Computed values

Hf$_2$MoSe$_4$Te$_2$ (space group P$\bar{6}$m2) by r2SCAN+rVV10 => density of states N(E) averaged over approximately E$_F$ ± 0.2 eV 0.247 states/eV per atom
SiMnSe$_4$ (space group C2/m) by HSE12s => calculated energy band gap 0.00 eV
Au$_5$Pd (space group P4/mmm) by r2SCAN+rVV10 => E$_f$ -0.05 eV atom⁻¹
CsMnC$_3$N$_3$ (space group Fm$\bar{3}$m), -0.75% uniaxial strain along [111] by WC => total magnetic moment per atom 0.12 Bohr magnetons per atom
dhcp Al (space group P6$_3$/mmc), +2.25% biaxial strain in the (0001) plane, other dimensions held by DFT-LDA => density of states N(E) averaged over approximately E$_F$ ± 0.2 eV 0.404 states/eV per atom, average Fermi velocity 12.96 10⁵ m/s, E(ε) − E(0) 9.854 meV per atom, mean in-plane stress (negative in compression) 3.953 GPa
Co$_2$Pt$_2$Ni$_3$ (space group Cmmm) by r2SCAN-L (remark: doubtful: it includes the strain energy of another functional's geometry) => E$_f$ 0.00 eV atom⁻¹
MgPd$_2$Ag (space group P4/mmm) by HSE06 hybrid DFT => E$_f$ -0.57 eV atom⁻¹
BaIn$_2$B$_2$O$_7$ (space group Cmcm) by r2SCAN meta-GGA => average volume per atom 14.1 Å³ per atom
NaAlSiO$_4$ (space group I$\bar{4}$), I-4 order with 33% unlike pairs by DFT-LDA (remark: doubtful: it includes the strain energy of another functional's geometry) => E$_f$ -2.94 eV atom⁻¹; vs experiment: NaAlSiO4 (nepheline, P63): formation enthalpy -2092.1 kJ/mol (298.15 K)
Mg$_3$CdZn$_3$O$_7$ (space group R3m) by r2SCAN meta-GGA => harmonic average of the effective mass of holes over crystal directions 0.801 m₀
PbBeZnSe$_3$ (space group P3m1) by HSE06 hybrid DFT => calculated lowest direct bandgap 1.537 eV
Nb$_4$CrCuB$_4$ (space group P4/m) by DFT (PBEsol) => density of states N(E) averaged over approximately E$_F$ ± 0.2 eV 0.242 states/eV per atom, arithmetic mean of the Voigt and Reuss shear moduli 177.6 GPa, Young's modulus E in the Hill approximation 435.5 GPa, C11 451.1 GPa, C12 160.1 GPa, C13 177.5 GPa
Hf$_3$C$_2$Sb (space group P6$_3$/mmc), +1.5% biaxial strain in the (0001) plane by BEEF-vdW => density of states N(E) averaged over approximately E$_F$ ± 0.4 eV 0.363 states/eV per atom, E(ε) − E(0) 6.948 meV per atom, mean in-plane stress (negative in compression) 4.625 GPa
Mn$_2$Co$_3$Al (space group Cmmm), +0.5% uniaxial strain along [001] by PET-OMat-S (machine-learned potential) => average volume per atom 11.5 Å³ per atom
Sr$_2$FeWO$_6$ (space group Fm$\bar{3}$m), spins alternating (111) planes by BEEF-vdW => density of states N(E) averaged over approximately E$_F$ ± 0.4 eV 0.294 states/eV per atom, maximum site-projected spin moment 3.663 μB, E − E$_{FM}$ (reference started ferromagnetic) -95.99 meV per Fe atom; vs experiment: Sr2FeWO6 (P21/c): ordered moment 3.86 μB (for Fe, 10 K, neutron powder diffraction)
CdSnP$_2$ chalcopyrite by PET-OMat-S (machine-learned potential) => average volume per atom 26.2 Å³ per atom
Ta$_2$CrGe$_3$C$_6$ (space group P3m1) by HSE06 hybrid DFT => E$_f$ 0.37 eV atom⁻¹
CaMgCu$_4$O$_6$ (space group Pmm2) by r2SCAN meta-GGA (remark: doubtful: it includes the strain energy of another functional's geometry) => E$_f$ -1.51 eV atom⁻¹
CsKPdSe$_2$ (space group Imm2) by HSE06 hybrid DFT => calculated energy band gap 1.74 eV
Hf$_4$TaSe$_8$Te$_2$ (space group P3m1) by HSE06 hybrid DFT => density of states N(E) averaged over approximately E$_F$ ± 0.4 eV 0.214 states/eV per atom
MgCdSe$_2$ (space group P$\bar{6}$m2) by r2SCAN meta-GGA => calculated energy band gap 0.77 eV
SrMg2Au2Al2 (space group R-3m) by PET-OMat-S (machine-learned potential) => E$_f$ -0.48 eV atom⁻¹
Hf10PdPt (space group C2/m), on the lattice of Ti10PdPt by DFT-LDA => density of states N(E) averaged over approximately E$_F$ ± 0.4 eV 0.855 states/eV per atom
C$_8$H$_6$CrO$_4$ (space group P$\bar{1}$) by HSE06 hybrid DFT => calculated lowest direct bandgap 4.146 eV